Simulation summary

Task: estimate the CHGNet 0.3.0 (machine-learned potential) result for marcasite-type RuP2 (Pnnm).
Answer: V/N 15.0 A^3/atom
Experiment gives RuP2 (Pnnm) a volume of 14.42 Å³/atom (diffraction).

Task: estimate the PET-OMAD-S+D3(BJ) (machine-learned potential) result for a neutral Li interstitial defect in monoclinic Al$_4$SbPAs$_2$ (Pm) (32-atom cell, chemical potentials of the pure elements).
Answer: defect formation energy -0.77 eV

Task: estimate the DFT (PBE) result for the (100) surface of alpha-RbAlF4 (P4/mbm) (7.8 Å film).
Answer: IP 7.41 eV

Task: estimate the DFT (PBEsol) result for the (010) surface of Ga2AlPAs2 (Imm2) (11.9 Å film).
Answer: calculated energy gap 0.88 eV

Q: What does DFT (PBEsol) give for an ultrathin sheet of 10H-lead diiodide (3L)?
A: The IP is 6.30 eV.

Task: estimate the DFT (PBEsol) result for In at the Si position (site 1 of 7) in trigonal SnSi$_7$ (P3m1) (1-in-28 replacement).
Answer: substitution energy E$_{sub}$ 0.89 eV

Task: estimate the DFT (r2SCAN) result for rhombohedral RbCd$_4$As$_3$ (R$\bar{3}$m).
Answer: near-Fermi-level density of states (DOS, window half-width ≈ 0.4 eV) 0.037 states/eV per atom

Task: estimate the rev-vdW-DF2 result for Ge4SSeTe2 (Pmm2, No. 25) (remark: doubtful: it includes the strain energy of another functional's geometry).
Answer: E$_f$ -0.21 eV atom⁻¹

Task: estimate the DFT (PBE) result for Au at the Ag position in tetragonal MgAg (P4/mmm) (doped at 1 in 16, biaxially strained by +1.5% in the (001) plane).
Answer: unit-cell edge length a 3.383 Å, cell parameter along the c axis 3.271 Å, mean dopant-site bond length (CN = 14) 3.084 Å and volume change per atom -0.203 %

Task: estimate the DFT (PBE) result for Si at the B position in monoclinic Na$_3$BN$_2$ (P2$_1$/c) (1-in-4 replacement).
Answer: total magnetic moment per cell 0.944 μB and largest local magnetic moment (spin contribution) 0.138 μB

Q: What does DFT (PBE) give for a CsCl-type MgRh(110) slab (Pm$\bar{3}$m) (slab thickness = 13.1 Å) (remark: doubtful: it includes the strain energy of another functional's geometry)?
A: The surface energy per unit area is 1.46 J/m².

Q: What does DFT (PBE) give for the (11-20) surface of MgZn4SSe4 (R3m) (6.1 Å film)?
A: The surface energy per unit area is 0.36 J/m².

Q: What does vdW-DF2 give for a neutral vacancy on the O sublattice (next to 2 Ru and 1 W) in tetragonal WRuO$_4$ (P$\bar{4}$2$_1$m) (24-atom supercell)?
A: The near-Fermi-level density of states (DOS, window half-width ≈ 0.4 eV) is 0.288 states/eV per atom.

Task: estimate the DFT (LDA) result for a rhombohedral Zn$_2$SSe(11$\bar{2}$0) slab (R3m) (slab thickness = 7.8 Å).
Answer: conduction band minimum below the vacuum level 3.68 eV

Q: What does DFT (PBEsol) give for tetragonal MgPbO$_2$ (P4/nmm)?
A: The E$_f$ is -1.76 eV atom⁻¹.

Q: What does DFT (r2SCAN) give for a rhombohedral SiC$_3$(11$\bar{2}$0) slab (R3m) (slab thickness = 8.5 Å) (remark: doubtful: it includes the strain energy of another functional's geometry)?
A: The surface energy per unit area is 2.29 J/m².

Task: estimate the DFT (PBEsol) result for the (110) surface of TiNbRuAl2 (I4mm) (8.7 Å film).
Answer: WF 4.32 eV

Task: estimate the DFT (PBEsol) result for a neutral Hg vacancy in CaHg (Cmmm) (under +1% of biaxial strain in the (110) plane, 32-atom cell).
Answer: mean outward displacement of first-shell atoms from the defect site 0.012 Å and largest host-atom relaxation distance 0.022 Å

Task: estimate the DFT (PBEsol) result for Se at the As position (site 2 of 2) in monoclinic Ga$_5$As$_4$Bi (Cm) (1-in-12 replacement).
Answer: unit-cell edge length a 7.092 Å, unit-cell parameter b 20.60 Å, cell parameter along the c axis 4.113 Å, mean dopant-site bond length (CN = 4) 2.577 Å and volume change per atom 1.336 %

Task: estimate the DFT (PBE) result for trigonal InAlNSb (P3m1).
Answer: V/N 22.2 A^3/atom

Task: estimate the MACE-MPA-0 (machine-learned potential) result for a neutral vacancy on the P sublattice in cristobalite-type boron orthophosphate (30-atom cell, chemical potentials of the pure elements).
Answer: defect formation energy 12.01 eV

Task: estimate the DFT (PBE) result for a hexagonal Sr$_3$GaN$_3$(0001) slab (P6$_3$/m) (slab thickness = 10.7 Å) (remark: doubtful: it includes the strain energy of another functional's geometry).
Answer: surface energy per unit area 0.47 J/m²

Q: What does DFT (PBEsol) give for monoclinic Na$_{11}$MgAg$_4$O$_8$ (C2)?
A: The unit-cell edge length a is 8.009 Å, the unit-cell parameter b is 10.87 Å and the cell parameter along the c axis is 8.029 Å.

Q: What does DFT (PBE) give for Cd3CoSe3S (Amm2)?
A: The V/N is 26.6 A^3/atom.

Q: What does PBE+D3 give for an ultrathin sheet of rhombohedral BiSbTe$_3$ (R3m) (2L)?
A: The energy of cleavage is 0.37 J/m².

Task: estimate the DFT (PBE) result for orthorhombic Sr$_3$HfTaNbO$_9$ (Amm2).
Answer: near-Fermi-level density of states (DOS, window half-width ≈ 0.4 eV) 0.189 states/eV per atom

Q: What does DFT (PBEsol) give for Ca2AuN (Cmcm)?
A: The V/N is 19.3 A^3/atom.
Experiment gives it a volume of 19.89 Å³/atom (diffraction).

Task: estimate the DFT (PBEsol) result for an orthorhombic Pd$_2$GeSi(100) slab (Pmn2$_1$) (slab thickness = 3.5 Å).
Answer: surface energy per unit area 1.33 J/m²

Q: What does DFT (PBE) give for a neutral vacancy on the Ti sublattice (site 1 of 3) in orthorhombic Ti$_4$CN$_3$ (Pmmm) (32-atom supercell)?
A: The near-Fermi-level density of states (DOS, window half-width ≈ 0.4 eV) is 0.301 states/eV per atom.

Task: estimate the PBE+rVV10L result for I at the Te position in tetragonal hafnium silicon telluride (P4/nmm) (1-in-8 replacement).
Answer: near-Fermi-level density of states (DOS, window half-width ≈ 0.4 eV) 0.247 states/eV per atom

Q: What does LAK give for rhombohedral La$_3$YZr$_4$O$_{14}$ (R$\bar{3}$m) (remark: doubtful)?
A: The m$_h$* (harmonic average over directions) is 0.881 m0.

Task: estimate the DFT (PBE) result for a monoclinic In$_2$Ga$_3$As$_5$(100) slab (C2) (slab thickness = 18.5 Å).
Answer: conduction band minimum below the vacuum level 3.83 eV